Calculated properties

Crystal; Symmetry; System; Theory; Remark; Result; measured
BaCaMg6La4; I4/mmm; -; GGA-PBEsol; -; atomic volume 31.4 Å³/atom; -
Ag2CuGeTe4; I-42m; -; GGA-PBEsol; -; "D(E) averaged from about 0.2 eV below to about 0.2 eV above EF 0.450 states/eV per atom; shear modulus (VRH average) 13.81 GPa; VRH Young's modulus 38.14 GPa; elastic stiffness coefficient c11 61.92 GPa; elastic stiffness coefficient c12 45.30 GPa; elastic stiffness coefficient c13 49.50 GPa"; -
CuF3; C2/m; -0.8% isotropic strain within the (001) plane; r2SCAN+D3(BJ); -; "highest spin moment of any atom 1.205 μ_B; E(ε) − E(0) 0.752 meV/atom; avg. in-plane stress (+ = tension) -1.260 GPa"; -
VNi6In; P4/mmm; -; r²SCAN; -; D(E) averaged from about 0.2 eV below to about 0.2 eV above EF 0.330 states/eV per atom; -
TiN; P-6m2; -; GGA-PBEsol; -; "D(E) averaged from about 0.2 eV below to about 0.2 eV above EF 0.692 states/eV per atom; mean magnitude of the group velocity on the Fermi surface 2.734 10⁵ m/s; spin polarisation in the vicinity of the Fermi level 27.03 %; highest spin moment of any atom 0.332 μ_B; total energy with respect to the NaCl-type structure 351.5 meV/atom"; -
TiTaNbAl9; Fmm2; -; GGA-PBEsol; -; "D(E) averaged from about 0.4 eV below to about 0.4 eV above EF 0.276 states/eV per atom; shear modulus (VRH average) 104.3 GPa; VRH Young's modulus 246.2 GPa; ν_VRH 0.180; longitudinal sound velocity vl (polycrystalline) 7.307 km s⁻¹; vt (polycrystal) 4.566 km s⁻¹"; -
Hg3Mg3Se5Te; P3m1; -; GGA-PBEsol; -; atomic volume 28.6 Å³/atom; -
LiSr2AgP2; P-6m2; -; r2SCAN+D4; -; calculated direct band gap 1.165 eV; -
TaNiGa; I4mm; -; MACE-MPA-0 (machine-learned potential); -; K0 188 GPa; -
CdSiN2; I-42d; at 15 GPa; GGA-PBEsol; -; static relative permittivity 10.1; -
Pb2CdSn2S5; R-3m; -1.5% isotropic strain within the (0001) plane; r2SCAN+rVV10; doubtful: the gap is so narrow that the bands may be crossed or inverted; calculated direct band gap 0.431 eV; -
A-type La2O3; -; -; PBEsol+D3; -; atomic volume 15.8 Å³/atom; La2O3 (Ia-3): volume = 18.62 Å³/atom (diffraction)
Ga5P4Sb; R3m; using the In5P4Sb cell parameters; r²SCAN; -; calculated bandgap 0.00 eV; -
Cd4BeS5; I-4m2; -; r²SCAN; -; hole effective mass (harmonic mean over directions) 0.405 m₀; -
Ba6ZrS8; Fm-3m; -; HSE06+BSE; -; "lowest direct exciton binding energy 0.543 eV; excitation energy of the lowest-lying bright excitonic state 2.703 eV; refractive index n at 589 nm with electron-hole interaction 2.418"; -
LiCu2Ge; Fm-3m; -; r2SCAN-L; -; "D(E) averaged from about 0.2 eV below to about 0.2 eV above EF 0.239 states/eV per atom; mean magnitude of the group velocity on the Fermi surface 10.47 10⁵ m/s"; -
In5Al2P4As3; R3m; -; rev-vdW-DF2; -; hole effective mass (harmonic mean over directions) 0.120 m₀; -
post-perovskite MgGeO3; Cmcm; +1.5% [010] uniaxial strain; r²SCAN; -; "longest O bond length in the first coordination shell 2.039 angstrom; average transverse strain -0.212 %"; -
Ti2NiGa; P4/mmm; -; MACE-MPA-0 (machine-learned potential); -; atomic volume 14.5 Å³/atom; -
GaAl5PAs5; P3m1; -; HSE; -; lowest optical-branch frequency at the BZ center (negative for an imaginary mode) 44.88 cm^-1; -
Zr3SSe5; P3m1; +2% biaxial strain in the (0001) plane; HSE06+D3(BJ); -; calculated bandgap 0.77 eV; -
double perovskite Ba2ScSbO6; -; +0.75% isotropic strain within the (001) plane; r²SCAN; -; static relative permittivity 21.2; unstrained Ba2ScSbO6 (tetragonal): static permittivity = 24.3 (at 1 MHz)
MnNiPdS6; P312; -; r2SCAN+rVV10; "not the ground state; without LO-TO splitting"; maximum zone-center phonon frequency (no LO-TO splitting) 366 cm^-1; -
Mg2HgZn5Se8; P3m1; +3% [11-20] uniaxial strain; GGA-PBEsol; without LO-TO splitting; maximum zone-center phonon frequency (no LO-TO splitting) 326 cm^-1; -
Ba2ScNaO4; P4/mmm; -; MACE-MPA-0 (machine-learned potential); -; K0 66 GPa; -
LiCo2Si; Fm-3m; using the MnCo2Si cell parameters; PBEsol+DMFT; -; "maximum PM-phase persistent d-shell moment 0.148 μ_B; largest instantaneous d-electron local moment 1.377 μ_B; quasiparticle mass enhancement 1.471"; -
BaPd2Sn2; C2/m; +2.4% strain along the [100] axis, no transverse cell relaxation; HSE; -; "D(E) averaged from about 0.2 eV below to about 0.2 eV above EF 0.456 states/eV per atom; E(ε) − E(0) 3.187 meV/atom; σ (uniaxial, tension positive) 1.532 GPa"; -
In2LuAlSe4S2; P1; -; GGA-PBEsol; -; "hole effective mass (harmonic mean over directions) 0.679 m₀; shear modulus (VRH average) 27.40 GPa; VRH Young's modulus 72.95 GPa; maximum zone-centre vibrational frequency of the computational cell 310.3 cm^-1; excess enthalpy over a mechanical mixture of R3 In2LuAlS6 and R3 In2LuAlSe6 7.555 meV/atom; ν_VRH 0.331"; -
GaAlB2Sb4; Pmm2; +2% isotropic strain within the (001) plane; optPBE-vdW; -; "E(ε) − E(0) 6.625 meV/atom; avg. in-plane stress (+ = tension) 2.119 GPa"; -
Mo2P3; P-6m2; -; revTPSS; -; D(E) averaged from about 0.2 eV below to about 0.2 eV above EF 0.244 states/eV per atom; -
SnSb2Te4; R-3m; -1.5% strain along the [1-100] axis, no transverse cell relaxation; rVV10; -; "E(ε) − E(0) 1.788 meV/atom; σ (uniaxial, tension positive) -1.139 GPa"; -
KNa2TlBrCl3; Pm; +3% isotropic strain within the (001) plane; SevenNet-0 (machine-learned potential); -; atomic volume 30.0 Å³/atom; -